## CuMnH2F6 [P21/c]
a learned potential, on a structure that the potential relaxed and DFT didn't results
volume after relaxation with a machine-learning interatomic potential instead of DFT: 11.64 Å³ per atom
ΔEf with both energy and relaxation from an ML potential instead of DFT: -2.077 eV atom⁻¹
energy relative to competing phases from a machine-learning potential, on a geometry optimized with the potential but not with DFT: 45 meV/atom

## tetragonal Na4O4Si [I-42m, no. 121]
a learned potential, on a structure that the potential relaxed and DFT didn't results
volume after relaxation with a machine-learning interatomic potential instead of DFT: 12.89 Å³ per atom
ΔEf with both energy and relaxation from an ML potential instead of DFT: -2.254 eV atom⁻¹
energy relative to competing phases from a machine-learning potential, on a geometry optimized with the potential but not with DFT: 126 meV/atom
experimental value: Na4O4Si (P-1): volume = 12.71 Å³/atom (diffraction), formation enthalpy = -2083 kJ/mol (298 K)

## AlBr2O6F [C2/c]
a learned potential, on a structure that the potential relaxed and DFT didn't results
volume after relaxation with a machine-learning interatomic potential instead of DFT: 14.10 Å³ per atom
ΔEf with both energy and relaxation from an ML potential instead of DFT: -0.904 eV atom⁻¹
energy relative to competing phases from a machine-learning potential, on a geometry optimized with the potential but not with DFT: 231 meV/atom

## Na6Ge2O7 [P1]
a learned potential, on a structure that the potential relaxed and DFT didn't results
volume after relaxation with a machine-learning interatomic potential instead of DFT: 14.81 Å³ per atom
ΔEf with both energy and relaxation from an ML potential instead of DFT: -1.976 eV atom⁻¹
energy relative to competing phases from a machine-learning potential, on a geometry optimized with the potential but not with DFT: 41 meV/atom

## K3NiGeO5 [Pc]
a learned potential, on a structure that the potential relaxed and DFT didn't results
volume after relaxation with a machine-learning interatomic potential instead of DFT: 17.90 Å³ per atom
ΔEf with both energy and relaxation from an ML potential instead of DFT: -1.729 eV atom⁻¹
energy relative to competing phases from a machine-learning potential, on a geometry optimized with the potential but not with DFT: 34 meV/atom

## orthorhombic CrNa2Se2 [Ibam, no. 72]
a learned potential, on a structure that the potential relaxed and DFT didn't results
volume after relaxation with a machine-learning interatomic potential instead of DFT: 23.98 Å³ per atom
ΔEf with both energy and relaxation from an ML potential instead of DFT: -0.915 eV atom⁻¹
energy relative to competing phases from a machine-learning potential, on a geometry optimized with the potential but not with DFT: 131 meV/atom

## orthorhombic CuNi4Pd4Sn [Cmmm, no. 65]
a learned potential, on a structure that the potential relaxed and DFT didn't results
volume after relaxation with a machine-learning interatomic potential instead of DFT: 13.22 Å³ per atom
ΔEf with both energy and relaxation from an ML potential instead of DFT: -0.190 eV atom⁻¹
energy relative to competing phases from a machine-learning potential, on a geometry optimized with the potential but not with DFT: 76 meV/atom

## BaZr2F10 [P-1]
a learned potential, on a structure that the potential relaxed and DFT didn't results
volume after relaxation with a machine-learning interatomic potential instead of DFT: 20.90 Å³ per atom
ΔEf with both energy and relaxation from an ML potential instead of DFT: -4.010 eV atom⁻¹
energy relative to competing phases from a machine-learning potential, on a geometry optimized with the potential but not with DFT: 64 meV/atom
experimental value: BaZr2F10 (C2/c): volume = 14.96 Å³/atom (diffraction)

## rhombohedral Ge2Li9 [R-3m, no. 166]
a learned potential, on a structure that the potential relaxed and DFT didn't results
volume after relaxation with a machine-learning interatomic potential instead of DFT: 16.11 Å³ per atom
ΔEf with both energy and relaxation from an ML potential instead of DFT: -0.268 eV atom⁻¹
energy relative to competing phases from a machine-learning potential, on a geometry optimized with the potential but not with DFT: 38 meV/atom

## monoclinic H2NiP2 [C2/c, no. 15]
a learned potential, on a structure that the potential relaxed and DFT didn't results
volume after relaxation with a machine-learning interatomic potential instead of DFT: 11.67 Å³ per atom
ΔEf with both energy and relaxation from an ML potential instead of DFT: -0.119 eV atom⁻¹
energy relative to competing phases from a machine-learning potential, on a geometry optimized with the potential but not with DFT: 146 meV/atom

## Li2Ca5B2N6 [C2]
a learned potential, on a structure that the potential relaxed and DFT didn't results
volume after relaxation with a machine-learning interatomic potential instead of DFT: 13.48 Å³ per atom
ΔEf with both energy and relaxation from an ML potential instead of DFT: -1.046 eV atom⁻¹
energy relative to competing phases from a machine-learning potential, on a geometry optimized with the potential but not with DFT: 37 meV/atom

## cubic Fe4GeNaO8 [F-43m, no. 216]
a learned potential, on a structure that the potential relaxed and DFT didn't results
volume after relaxation with a machine-learning interatomic potential instead of DFT: 10.88 Å³ per atom
ΔEf with both energy and relaxation from an ML potential instead of DFT: -1.692 eV atom⁻¹
energy relative to competing phases from a machine-learning potential, on a geometry optimized with the potential but not with DFT: 140 meV/atom

## tetragonal BeF3Li [I4_1/a, no. 88]
a learned potential, on a structure that the potential relaxed and DFT didn't results
volume after relaxation with a machine-learning interatomic potential instead of DFT: 8.54 Å³ per atom
ΔEf with both energy and relaxation from an ML potential instead of DFT: -3.366 eV atom⁻¹
energy relative to competing phases from a machine-learning potential, on a geometry optimized with the potential but not with DFT: 78 meV/atom
experimental value: BeF3Li (phase not stated): formation enthalpy = -394.55 kcal/mol (298 K)

## Ca4MnBN6 [I-42m]
a learned potential, on a structure that the potential relaxed and DFT didn't results
volume after relaxation with a machine-learning interatomic potential instead of DFT: 16.26 Å³ per atom
ΔEf with both energy and relaxation from an ML potential instead of DFT: -0.444 eV atom⁻¹
energy relative to competing phases from a machine-learning potential, on a geometry optimized with the potential but not with DFT: 497 meV/atom

## rhombohedral Al3NiRh3 [R-3, no. 148]
a learned potential, on a structure that the potential relaxed and DFT didn't results
volume after relaxation with a machine-learning interatomic potential instead of DFT: 12.77 Å³ per atom
ΔEf with both energy and relaxation from an ML potential instead of DFT: -0.932 eV atom⁻¹
energy relative to competing phases from a machine-learning potential, on a geometry optimized with the potential but not with DFT: 46 meV/atom

## tetragonal CuNa5O4 [P-42m, no. 111]
a learned potential, on a structure that the potential relaxed and DFT didn't results
volume after relaxation with a machine-learning interatomic potential instead of DFT: 13.82 Å³ per atom
ΔEf with both energy and relaxation from an ML potential instead of DFT: -0.915 eV atom⁻¹
energy relative to competing phases from a machine-learning potential, on a geometry optimized with the potential but not with DFT: 417 meV/atom